Computed values

NbRu3Al2 in P-3m1; PET-OMat-S (machine-learned potential); lowest optical phonon at the zone centre (negative if imaginary): 165.2 cm⁻¹
PbSb2O6-type strontium metaantimonate in P-31m, -2.4% (0001) biaxial strain; GGA-PBE; volume: 14.7 Å³/atom; vs lab value: unstrained SrSb2O6 (P-31m): volume 14.35 Å³/atom (294 K, diffraction)
WRe7 in P2/m, with the lattice vectors of WMo7; GGA-PBE (remark: doubtful: a control may not isolate what it is meant to, or may not be quite as described); density of states within about 0.2 eV of the Fermi level: 0.946 states/eV per atom
PbPtCo2O4 in P2/m; PET-MAD-S 1.6 (machine-learned potential); volume: 11.4 Å³/atom
tungsten(IV) selenide, 2D sheet, with the lattice vectors of WS2; HSE; ionization energy: 5.36 eV
10H-ZnS in P63mc, +3% uniaxial strain along [11-20], other dimensions held; PET-OMat-S (machine-learned potential); energy relative to the unstrained cell: 6.525 meV/atom; uniaxial stress, positive in tension: 3.320 GPa
HfTiWN3 in P3m1; PET-OMAD-S (machine-learned potential) (remark: without LO-TO splitting); highest zone-center phonon frequency: 581 cm-1
CoNi2GeAl2 in P4mm, +2.4% uniaxial deformation along [110]; GGA-PBE; density of states within about 0.2 eV of the Fermi level: 0.532 states/eV per atom; spin polarisation near the Fermi level: -12.40 %; largest spin moment on one atom: 0.640 μB; energy relative to the unstrained cell: 3.415 meV/atom; uniaxial stress, positive in tension: 3.613 GPa
Li3VO4 in Pmn21, +1.5% biaxial strain in the (001) plane; GGA-PBE; calculated band gap: 3.89 eV; vs lab value: unstrained Li3VO4 (Pmn21): optical gap 3.87 eV (single crystal, UV-visible transmission edge)
PtSn3P2 in P1, (001) in-plane biaxial strain of -2.4%, no out-of-plane cell relaxation; GGA-PBEsol; mean distance to the nearest neighbour: 2.455 Å; shortest distance from Sn to its first shell of neighbours: 2.490 Å; longest distance from Sn to its first shell of neighbours: 2.777 Å
Sr2NiVO6 in P4/mmm; GGA-PBEsol; formation energy: -2.36 eV/atom
InGa5N6 in Cm, +1% uniaxial strain along [100]; GGA-PBEsol; longest distance from Ga to its first shell of neighbours: 1.993 Å; mean transverse strain: -0.282 %